First-principles data

Task: estimate the r2SCAN+rVV10 result for InY₃Se₆ in Cmc2₁.
Answer: volumetric mass density 5.34 g/cm3, energy above the lowest-energy combination of other phases 17 meV atom⁻¹ and energy of cohesion 4.98 eV/atom

Task: estimate the r2SCAN result for As₂O₅ in P4₁2₁2.
Answer: net magnetization 0.00 μ_B/atom

Task: estimate the Boltzmann equation in PET-MAD, on a structure that the potential relaxed and DFT didn't result for GaGeP in Pmn2₁ (temperature: 300).
Answer: wave-like tunneling fraction of κL at 300 K from the Boltzmann transport equation with a machine learning potential 0.00 %, four-phonon scattering fraction for heat-carrying phonons at 300 K (BTE, MLIP) 9.0 %, MFP below which phonons contribute 50% of κ_lat at 300 K (ML potential, BTE) 351.3 nm, lattice contribution to the a-axis thermal conductivity at 300 K (MLFF + BTE) 44.13 W/m·K, lattice thermal conductivity along the b axis at 300 K from the Boltzmann transport equation with a machine-learning potential 30.08 W/m·K and lattice contribution to the c-axis thermal conductivity at 300 K from Boltzmann transport theory with a machine learning potential (MLP) 36.52 W/m·K

Q: What does r2SCAN+U give for V₃Ir₂CrO₁₂ in Imma?
A: The volume is 13.6 A^3/atom.

When WCu2O4 (P1) is measured, the volume is 12.58 Å³/atom (diffraction).
Task: estimate the r2SCAN result for WCu₂O₄ in P-1.
Answer: volume 12.5 A^3/atom

Task: estimate the r2SCAN+U result for V₄Nb₆O₁₁ in P-3m1.
Answer: net magnetization 0.00 μ_B/atom

Q: What does PBEsol give for TaGeAs in P4/nmm?
A: The E_f is -0.43 eV/atom.

Task: estimate the r2SCAN+rVV10 result for BiInK in P4/nmm.
Answer: E_f -0.36 eV/atom

Q: What does r2SCAN+rVV10 give for antiperovskite SnBa₃O in Pm-3m?
A: The photon-energy span of the hyperbolic band is 0.00 eV, the chroma C* is 8, the CIELAB L* is 69, the a* is -2, the b* (yellowness/blueness) is 8 and the fraction of incident solar radiation absorbed by a flat surface is 62 %.

Q: What does HSE06 give for Ga2Rh4O9 in P-3c1?
A: The theoretical min. direct gap is 2.89 eV, the theoretical band-gap energy (incl. SOC) is 2.84 eV, the volumetric mass density is 7.56 g/cm3 and the energy above the lowest-energy combination of other phases is 51 meV atom⁻¹.

Q: What does r2SCAN give for CaLa3Te4 in Pm-3m?
A: The volumetric mass density is 5.93 g/cm3, the energy above the lowest-energy combination of other phases is 23 meV atom⁻¹, the energy of cohesion is 4.70 eV/atom and the total DOS at the Fermi energy is 0.53 per eV per atom.

Task: estimate the r2SCAN result for CdMg₂O₃ in P-3m1.
Answer: maximum directional lattice thermal conductivity at 300 K from the Boltzmann transport equation with r2SCAN 11.67 W/m·K

Task: estimate the r2SCAN+rVV10 result for SnAg₂ in P-3m1.
Answer: net magnetization 0.00 μ_B/atom

Task: estimate the r2SCAN+U result for MnNiBiTlO₆ in P-1.
Answer: shear modulus G 73 GPa and Young's modulus 193 GPa

Task: estimate the HSE06 result for AlBeCdCuTe₄ in I-4.
Answer: theoretical min. direct gap 2.51 eV

Task: estimate the r2SCAN result for Ga₂CuLi₄ in R-3m.
Answer: volumetric mass density 3.87 g/cm3, energy above the lowest-energy combination of other phases 38 meV atom⁻¹, energy of cohesion 2.51 eV/atom and total DOS at the Fermi energy 0.23 per eV per atom

Task: estimate the r2SCAN+rVV10 result for SF4 in Fdd2.
Answer: volumetric mass density 2.47 g/cm3, energy above the lowest-energy combination of other phases 66 meV atom⁻¹ and energy of cohesion 3.09 eV/atom

Q: What does AMSET without the carriers' screening of phonons (r2SCAN's bands fitted to HSE06's, with spin-orbit coupling) give for Cu₃ThLaBaSb₄ in Cc (temperature: 300, bands: hse06, carriers: holes, doping: 19)?
A: The AMSET thermopower at 300 K for 10¹⁹ cm⁻³ hole doping is 326 uV/K, the (S²σ)_max for hole doping (AMSET, T = 300 K) is 34.1 μW/(cm K²), the AMSET best-axis power factor S²σ at optimal hole doping at 300 K is 35.2 μW/(cm K²), the AMSET peak σS² along the most favorable axis divided by σS² along the least favorable axis at equal p-type doping and 300 K is 1.1 and the p-type zT_max at 300 K for an assumed κ_lat is 0.60.

Task: estimate the r2SCAN+rVV10 result for Ga₂InS₃ in Pnnm.
Answer: E_f -0.73 eV/atom

Task: estimate the r2SCAN result for Zr₅YO₁₂ in P1.
Answer: theoretical EP at the smallest direct gap 0.00 eV

Q: What does r2SCAN give for SrMg2Ag4 in I4/mmm?
A: The λep⟨(ħω)²⟩ in r²SCAN, including any correction for spin–orbit coupling is 65 meV² and the logarithmic average phonon frequency ω_log in r2SCAN, including any spin-orbit correction is 11.0 meV.

Task: estimate the r2SCAN+U result for V₂P₂O₇ in C2/m.
Answer: maximum local moment m_max 2.27 Bohr magnetons, magnetization 0.00 T and lowest energy among non-FM spin configurations, referenced to FM -25 meV per magnetic atom

Q: What does r2SCAN+rVV10 give for SmKO₂ in I4₁/amd?
A: The highest Γ-point phonon frequency without LO–TO splitting is 444 cm-1.

Task: estimate the r2SCAN result for a (1 0 0) slab of PbCs₂Ge in I-4c2.
Answer: surface energy 0.18 J m⁻²